cerium sesquioxide in No. 164, on the r2SCAN+U structure | r²SCANh | calculated band gap 2.10 eV; vs experiment: band gap 2.4 eV (optical measurement)
MnIrSn in F-43m | revPBE+D3 | lattice constant a 6.072 Å; vs experiment: a = 6.182 Å (diffraction)
orthorhombic bismuth tantalate | RPBE | calculated band gap 3.09 eV; vs experiment: BiTaO4 (phase not stated): band gap 2.6 eV
CsCl-type cesium bromide | vdW-DF-cx | volume 38.5 Å³ per atom
olivine-type beryllium aluminate, on the r2SCAN structure | RPA | formation energy -3.33 eV per atom; vs experiment: formation enthalpy -2301.2 kJ/mol, or -3.4072 eV/atom (orthorhombic, 298 K)
chrome carbide in No. 62 | MACE-MPA-0 (a learned potential that was trained on PBE), at its own relaxed structure and not DFT's | formation energy -0.11 eV per atom; vs experiment: formation enthalpy -87.8 kJ/mol (orthorhombic, 298 K)
orthorhombic neodymium orthoferrite | r2SCAN | lattice constant a 5.616 Å | lattice constant b 7.763 Å | lattice constant c 5.445 Å; vs experiment: a = 5.578, b = 7.764, c = 5.455 Å (295 K, powder XRD, on the paper's own axes)
cubic Laves phase Fe<sub>2</sub>Lu | RPBE | volume 15.8 Å³ per atom
La<sub>3</sub>LuSe<sub>6</sub> in No. 58 | PBE | formation energy -1.99 eV per atom
D022 Pt<sub>3</sub>V in No. 139 | revTPSS | lattice constant a 3.841 Å | lattice constant c 7.830 Å; vs experiment: a = 3.839, c = 7.796 Å (diffraction)
zinc-blende HgSe in F-43m | r2SCAN | volume 29.6 Å³ per atom; vs experiment: volume 27.98 Å³/atom (diffraction)
spinel zinc thiochromite in No. 227 | HSE06 | calculated band gap 1.68 eV
InNaSe<sub>2</sub> in No. 166 | B3LYP | calculated band gap 1.98 eV
iron(II) sulfate in No. 62 | HSE06 (remark: in its own antiferromagnetic order) | magnetic moment 0.00 μB per atom
ferroelectric lithium niobate | HSE06+D3 | formation energy -2.67 eV per atom; vs experiment: formation enthalpy -1365.2 kJ/mol, or -2.8299 eV/atom (hexagonal, 298 K)
β-pyrochlore O<sub>6</sub>Os<sub>2</sub>Rb | optB88-vdW | lattice constant a 10.181 Å; vs experiment: a = 10.114 Å (300 K, diffraction)
BBi<sub>3</sub>O<sub>9</sub>Te in No. 173 | PBE0 | calculated least direct gap 4.94 eV
B1 cerium nitride | vdW-DF3-opt2 | spin moment of Ce 0.26 μB
FeB-type YPt in Pnma | PBEsol | lattice constant a 6.956 Å | lattice constant b 4.476 Å | lattice constant c 5.505 Å
half-Heusler HfNiSn in F-43m | r²SCAN+rVV10 | calculated band gap 0.51 eV; vs experiment: band gap 0.22 eV (half-Heusler, approximate, undoped)
orthorhombic palladium diselenide | PBE | highest phonon at Γ with LO-TO splitting 253 cm⁻¹
PrPt in No. 62 | rev-vdW-DF2 | volume 24.3 Å³ per atom
full-Heusler HfNi<sub>2</sub>Sn in No. 225 | revPBE | lattice constant a 6.324 Å; vs experiment: a = 6.24 Å (diffraction)
forsterite (Mg2SiO4) in Pnma | r²SCAN+rVV10 | lattice constant a 10.144 Å | lattice constant b 5.957 Å | lattice constant c 4.745 Å; vs experiment: a = 10.201, b = 5.984, c = 4.755 Å (diffraction, on the paper's own axes)